First-principles data

With DFT (PBEsol), we obtain for CaInICl2 (Cmc21) an average volume per atom of 30.9 Å3/atom.
Calculations on tetragonal strontium hafnium oxide with PET-OMat-S (machine-learned potential) yield an average volume per atom of 13.9 Å3/atom.
With PBEsol+D3(BJ), we obtain for CsNa2BN2 (I4/mmm) an average volume per atom of 15.7 Å3/atom.
In experiments on unstrained GeO2 (P42/mnm), the volume is 9.22 Å³/atom (diffraction). Calculations on rutile germanium(IV) oxide (P42/mnm) (-2.25% (110) biaxial strain) with optB88-vdW yield an average volume per atom of 9.6 Å3/atom.
Calculations on LiVOsSn (F-43m) with r2SCAN meta-GGA yield an average volume per atom of 14.8 Å3/atom.
With r2SCAN meta-GGA, we obtain for the Ta-W-Mo compound Ta2W3Mo (Amm2) an average volume per atom of 16.4 Å3/atom.
Calculations on the Ti-Mn-Rh-Pb compound TiMnRhPb (F-43m) with HSE06 hybrid DFT yield an average volume per atom of 15.3 Å3/atom.
Calculations on WSe3 (Pm-3m) with r2SCAN+SOC yield an average volume per atom of 29.8 Å3/atom.